Within PBE+SOC, cubic NbC is found to have a compression modulus of 302 GPa. As measured, it has a bulk modulus of 281 GPa (powder, synchrotron X-ray diffraction in a diamond anvil cell to 38 GPa). C14 Al2Hf (+1% biaxial strain in the (0001) plane) was studied in r²SCAN, where its lattice strain perpendicular to the (0001) planes equals -0.505 %. PbGeBi2 [R3m, #160] was studied in PET-MAD-S 1.6 (machine-learned potential) (remark: doubtful: it relaxed to a cell whose proportions differ from the given one's by over 8%), where its arithmetic mean of the Voigt and Reuss shear moduli equals 2.21 GPa, its Young's modulus E in the Hill approximation equals 6.47 GPa, its C11 equals 32.92 GPa, its C12 equals 30.14 GPa, its C13 equals 30.12 GPa and its C33 equals 38.46 GPa. Within GFN1-xTB (tight binding), beta-tin Si [I4_1/amd, #141] is found to have a D(E) averaged from about 0.2 eV below to about 0.2 eV above EF of 0.524 states/eV per atom and a mean magnitude of the group velocity on the Fermi surface of 8.160 10⁵ m/s. Within GGA-PBEsol, NiMnFe2 [P4/mmm, #123] (remark: doubtful) is found to have a mass density of 8.881 g/cm^3, an average nearest-neighbor distance of 2.443 angstrom, a cell parameter a of 2.451 angstrom, a c of 21.05 angstrom and a ⟨d⟩ from the Mn site to its 14 NNs of 2.593 angstrom. CoSO4 [Cmcm, #63] (spins alternating (001) planes) was studied in GGA-PBE, where its maximum spin magnetic moment on a single atom equals 2.558 Bohr magnetons and its total energy with respect to the ferromagnetically initialised solution equals -22.47 meV per Co atom. Measurements on CoSO4 (α, Cmcm) find an ordered moment of 3.3 μB (for Co, 4.2 K). HfTi3Si2Ge2 [Pm] was studied in PET-OMAD-S (machine-learned potential), where its arithmetic mean of the Voigt and Reuss shear moduli equals 80.75 GPa, its Young's modulus E in the Hill approximation equals 202.5 GPa, its Poisson's ratio (Voigt–Reuss–Hill average) equals 0.254, its longitudinal acoustic velocity (polycrystalline average) equals 5.936 km/s, its S-wave velocity of the polycrystalline material equals 3.409 km/s and its Debye temperature from elastic wave velocities equals 450.8 K. Within PET-OMAD-S (machine-learned potential), ordered Sn1.5Ge0.5SiN4 [Pm, #6] (-0.75% biaxial strain in the (001) plane) is found to have a volume per atom of 13.5 Å³ per atom.